Task: estimate the PET-OMat-S (machine-learned potential) result for K3ZnCl5 (space group I4/mcm).
Answer: lowest ω_opt(Γ) (< 0 if imaginary) 10.16 cm-1

Task: estimate the GGA-PBEsol result for FeSe (space group P63/mmc) (at 3 GPa).
Answer: lowest ω_opt(Γ) (< 0 if imaginary) 132.3 cm-1

Task: estimate the r2SCAN meta-GGA result for ZrNb3Mo2N6 (space group P3m1).
Answer: DOS within ~0.4 eV of EF 0.358 states/eV per atom

Task: estimate the GGA-PBE result for CdZnO2 (space group P3m1) (+2% uniaxial strain along [0001], other dimensions held).
Answer: calculated E_gap 0.00 eV

Task: estimate the GGA-PBEsol result for MoAg (space group Cmmm) (-1.6% biaxial strain in the (100) plane).
Answer: DOS within ~0.2 eV of EF 0.663 states/eV per atom, ⟨vF⟩ 5.962 10⁵ m/s and half-trace of the in-plane stress tensor (compression negative) -0.559 GPa

Q: What does GGA-PBEsol give for AgS (space group C2/c)?
A: The V/N is 19.0 Å3/atom.

Task: estimate the GGA-PBEsol result for ordered Si0.5Ge0.5 (space group Imm2) (on the lattice of SiSn).
Answer: mean NN distance 2.582 Å and average distance from the Ge site to its 4 nearest neighbors 2.601 Å

Task: estimate the vdW-DF result for Sr2ZrSnO6 (space group Amm2) (remark: doubtful: it includes the strain energy of another functional's geometry).
Answer: heat of formation -3.01 eV/atom

Q: What does GGA-PBEsol give for ordered PbS0.25Se0.75 (space group I4/mmm) (+1.5% uniaxial strain along [001])?
A: The V/N is 28.1 Å3/atom.

Task: estimate the GGA-PBE result for Tl2CdSnTe4 (space group I-42m) (-1.5% uniaxial strain along [110]).
Answer: unit cell dimension a 8.645 Å, cell parameter along the c axis 7.330 Å, ρ 6.974 g/cm^3, mean NN distance 3.027 Å, shortest Tl–X distance (X in the first shell) 3.621 Å and largest Tl–ligand distance in the first coordination shell 3.733 Å
In the lab, unstrained Tl2CdSnTe4 (I-42m) shows a = 8.425 Å.

Q: What does MACE-MPA-0 (machine-learned potential) give for CoRuCu4 (space group R-3m)?
A: The V/N is 15.1 Å3/atom.

Task: estimate the PBE+D3 result for α-NaAlO2 (space group R-3m) (+0.5% uniaxial strain along [1-100]).
Answer: calculated E_gap 5.01 eV

Task: estimate the HSE06@PBE result for Ta2O5 (space group Cmmm) (+3% uniaxial strain along [100]).
Answer: calculated min. direct gap 4.414 eV
Experiment gives unstrained Ta2O5 (Amm2) a band gap of 4.0 eV (powder, diffuse reflectance).

Q: What does r²SCAN+D3(BJ) give for ZrS3 (space group P21/m) (-1% biaxial strain in the (001) plane)?
A: The strain-induced change in total energy is 1.990 meV per atom and the half-trace of the in-plane stress tensor (compression negative) is -1.551 GPa.

Task: estimate the PET-OMAD-S+D3(BJ) (machine-learned potential) result for ZrSiC2 (space group R3m).
Answer: V/N 12.9 Å3/atom

Task: estimate the GFN1-xTB (tight binding) result for GaAl5As6 (space group Cm) (+1% uniaxial strain along [100]).
Answer: V/N 22.1 Å3/atom

Task: estimate the SCAN result for W3Cu (space group P2/m).
Answer: calculated E_gap 0.00 eV

Task: estimate the PBE+D3(BJ) result for tetradymite-type Sb2SeTe2 (space group R-3m).
Answer: heat of formation -0.19 eV/atom

Task: estimate the LAK result for ordered Hf0.5Zr0.5O2 (space group C2/m) (on the lattice of HfTiO4) (remark: doubtful).
Answer: me* 1.69 m₀

Q: What does GGA-PBE give for a 2D sheet of ordered Ge0.5Sn0.5Se2?
A: The electron affinity (EA) is 5.21 eV.

Q: What does rev-vdW-DF2 give for InBN2 (space group P-6m2)?
A: The V/N is 16.9 Å3/atom.

Q: What does GGA-PBE give for TiIr2Al (space group P4/mmm)?
A: The DOS within ~0.2 eV of EF is 0.400 states/eV per atom, the ⟨vF⟩ is 4.967 10⁵ m/s, the G_Hill is 106.5 GPa, the aggregate Young's modulus Y (VRH) is 276.7 GPa, the c11 is 350.7 GPa and the c12 is 180.2 GPa.

Q: What does GGA-PBEsol give for Hf2Ta3C5 (space group R-3m)?
A: The unit cell dimension a is 3.180 Å, the cell parameter along the c axis is 39.05 Å, the ρ is 13.98 g/cm^3, the mean NN distance is 2.239 Å, the shortest Ta–X distance (X in the first shell) is 2.228 Å and the largest Ta–ligand distance in the first coordination shell is 2.230 Å.

Q: What does SCAN give for PtPdSi2 (space group Pmn21) (-4.5% uniaxial strain along [100], other dimensions held)?
A: The calculated E_gap is 0.00 eV.

Q: What does PET-MAD-S 1.6 (machine-learned potential) give for Pt4Pd2Si3 (space group Amm2)?
A: The lowest ω_opt(Γ) (< 0 if imaginary) is 38.58 cm-1.

Task: estimate the PBE+D3(BJ) result for Rb5PI2 (space group P4/mmm) (at 1 GPa).
Answer: dilatation ΔV/V -11.23 %

Q: What does WC give for ordered Sc0.8In0.2N (space group R-3m) (-1% biaxial strain in the (0001) plane)?
A: The me* is 0.35 m₀.

Task: estimate the GGA-PBE result for VSn2 (space group Fddd).
Answer: unit cell dimension a 5.522 Å, b-axis lattice constant 9.501 Å, cell parameter along the c axis 18.77 Å, ρ 7.779 g/cm^3 and mean NN distance 2.797 Å
Measurements on it find a = 5.485, b = 9.488, c = 18.667 Å (diffraction, on the paper's own axes).

Task: estimate the GGA-PBEsol result for Na3CaLaSe4 (space group P-43m).
Answer: me* 0.47 m₀

Task: estimate the PET-OMat-S (machine-learned potential) result for MgZn3O4 (space group P3m1) (-1% biaxial strain in the (0001) plane).
Answer: V/N 12.2 Å3/atom

Task: estimate the rigid-ion Morse (force field) result for MgZnSi2O6 (space group Cm) (-1% uniaxial strain along [010]).
Answer: V/N 10.0 Å3/atom

Q: What does HSE06 hybrid DFT give for a 2D sheet of CrOCl (+1.6% biaxial strain in its plane)?
A: The total magnetic moment per atom is 1.00 μ_B/atom.